First-principles data

* SrZrSi2O7 [C2, monoclinic], under biaxial strain of -1% in the (001) plane: r2SCAN meta-GGA lowest optical phonon at the zone centre (negative if imaginary) 60.41 cm⁻¹, mean electronic relative permittivity 3.193, long-wavelength refractive index (mean over directions) 1.787
* Sb2TlO4F [C2/m]: DFT (PBEsol) transverse speed of sound in a polycrystal 1.686 km/s, elastic Debye temperature 233.4 K
* LuCu2GaS4 [I-4, tetragonal]: r2SCAN meta-GGA lowest optical phonon at the zone centre (negative if imaginary) 61.31 cm⁻¹
* BaCuAlSi2 [I-4m2]: HISS (remark: without LO-TO splitting) highest zone-center phonon frequency 384 cm-1
* BaPdGe3 [I4mm, tetragonal]: HSE06 hybrid DFT calculated band gap 0.00 eV
* LaCu2Ge2 [I4/mmm, tetragonal]: DFT (PBEsol) volume 17.6 Å³/atom
* Fe8B3C [P422, tetragonal]: HISS net magnetic moment 1.88 μB/atom
* CsMgAgS2 [Cmme], +3% biaxial strain in the (010) plane, other dimensions held: AM05 calculated band gap 2.51 eV
* In4Ga3N3As4 [R3m]: PET-OMAD-S (machine-learned potential) elastic constant C44 23.06 GPa, Poisson's ratio (Hill average) 0.353, Vickers hardness (empirical estimate) 3.806 GPa, longitudinal speed of sound in a polycrystal 4.315 km/s, transverse speed of sound in a polycrystal 2.057 km/s, elastic Debye temperature 253.3 K
* ZrNi2Si2 [I4/mmm, tetragonal], under biaxial strain of -1.5% in the (110) plane: r2SCAN meta-GGA lattice constant a 3.749 Å, lattice constant c 9.497 Å, density 6.591 g/cm³, mean distance to the nearest neighbour 2.361 Å, shortest distance from Ni to its first shell of neighbours 2.238 Å, longest distance from Ni to its first shell of neighbours 2.238 Å; vs measured: unstrained ZrNi2Si2 (I4/mmm): a = 3.75, c = 9.68 Å (diffraction)
* InSn [P4/mmm, tetragonal]: HSE12s density of states within about 0.2 eV of the Fermi level 0.444 states/eV per atom
* Ni2CoIn3 [Cmmm, orthorhombic]: DFT (PBEsol) lowest optical phonon at the zone centre (negative if imaginary) 79.15 cm⁻¹, electron-phonon coupling constant λ 0.186, electrons' mean free path at 300 K 12.38 nm